Simulation summary

When cubic ZrAuGa in F-43m is calculated with PBEsol, the incompressibility is 130 GPa.
When TaV5W4 in P4/mmm is calculated with PBEsol, the incompressibility is 248 GPa.
When hexagonal TaIrCo in P63/mmc is calculated with PBEsol, the incompressibility is 303 GPa.
We ran MACE-MPA-0 (machine-learned potential) on monoclinic Ba2Cu2O3 in C2/m and found that its incompressibility is 46 GPa.
When orthorhombic Co3PdPtNi3 in Fmmm is calculated with EAM (force field), the incompressibility is 189 GPa.
When monoclinic Zr4Zn2In5 in P2/m is calculated with PET-OMat-S (machine-learned potential), the incompressibility is 86 GPa.
We ran PET-OMat-S (machine-learned potential) on rhombohedral SrAuAg2 in R3m and found that its incompressibility is 42 GPa.
When trigonal Zn5HgTe6 in P31m is calculated with MACE-MPA-0+D3(BJ) (machine-learned potential), the incompressibility is 51 GPa.
We ran r²SCAN on monoclinic Ba3Sr3S2Te2Se2 in P2/m and found that its incompressibility is 39 GPa.
We ran PBEsol on YScGe2 in Pmc21 and found that its incompressibility is 92 GPa.
We ran MACE-MPA-0 (machine-learned potential) on monoclinic Hf5Te8 in C2/m and found that its incompressibility is 48 GPa.
We ran r²SCAN on orthorhombic MnB4 in Pnnm and found that its incompressibility is 282 GPa. Experimentally, MnB4 (monoclinic, Peierls-distorted, P21/c) has a bulk modulus of 254 GPa (synchrotron powder X-ray diffraction in diamond anvil cell).